DFT-PBEsol predicts that the (112̄0) surface plane of CaCdGeP₂ (P6₃mc) (5.9 Å thick film) has a mean nearest-neighbor separation of 2.481 Å, a film thickness measured between the outermost atomic centers of 4.465 Å and a shortest interatomic contact of 2.322 Å.
PW91 predicts that the (101̄0) surface plane of MoP (P6₃/mmc) (11.1 Å thick film) (remark: doubtful: it includes the strain energy of another functional's geometry) has an E_surf of 1.4 J/m².
DFT-PBE gives the (11-20) surface of YGa2 (P6/mmm) (6.3 Å film) a computed VBM–CBM gap of 0.0 eV. Experiment gives bulk YGa2 (C32, P6/mmm) a band gap of 0 eV (a metal, no gap).
vdW-DF2 gives the (11-20) surface of CoPdNi (P3m1) (3.9 Å film) an average DOS within approximately ±0.2 eV of the Fermi level of 1.371 states/eV per atom, a spin polarization P close to the Fermi level of -74.54 % and a highest spin magnetic moment among all atomic sites of 2.050 μ_B.
PBE+D4 predicts that the (010) surface of Al4P2AsSb (Cm) (10.1 Å film) has an E_vac − E_VBM of 5.3 eV.
SevenNet-l3i5 (machine-learned potential) gives the (001) surface plane of YNbO₄ (P2/c) (10.6 Å thick film) an E_surf of 0.8 J/m².
PBE+D3(BJ) gives a sheet of CdGeI6 (P312) (3 layers) a cleaving energy of 0.2 J/m².
DFT-PBE predicts that a (101̄0)-cut slab of TaNb₂N₃ (~7 Å thick ({11-20} of the parent hexagonal lattice), outermost N replaced by C) has an average DOS within approximately ±0.2 eV of the Fermi level of 0.593 states/eV per atom.
MACE-MPA-0 (machine-learned potential) predicts that a neutral aluminum monovacancy (V_Al) (next to 10 Al, 1 Cu and 1 Ta) in TaCuAl₁₀ (P1̄) (36-site supercell, all Δμ = 0 relative to the elemental phases) has a defect formation energy of 0.9 eV.
DFT-PBE gives Hf2CN (P4/mmm) a Hill shear modulus of 197.3 GPa, an aggregate Young's modulus Y (VRH) of 470.8 GPa, a VRH Poisson's ratio of 0.193, a longitudinal sound velocity v_l (polycrystalline) of 6.295 km/s, a transverse acoustic velocity v_T in polycrystalline form of 3.882 km/s and a Θ_D (elastic) of 554.7 K.
DFT-r2SCAN gives nitrogen incorporated on the oxygen sublattice (N_O) (2-fold site) in TiO₂ (Pnma) (1 in every 16 substituted) (remark: doubtful: it includes the strain energy of another functional's geometry) a substitution energy of 5.2 eV.
DFT-PBEsol predicts that GdPd₃ (Pm3̄m) has a volume per atom of 17 Å^3/atom. When it is measured, the volume is 16.98 Å³/atom (diffraction).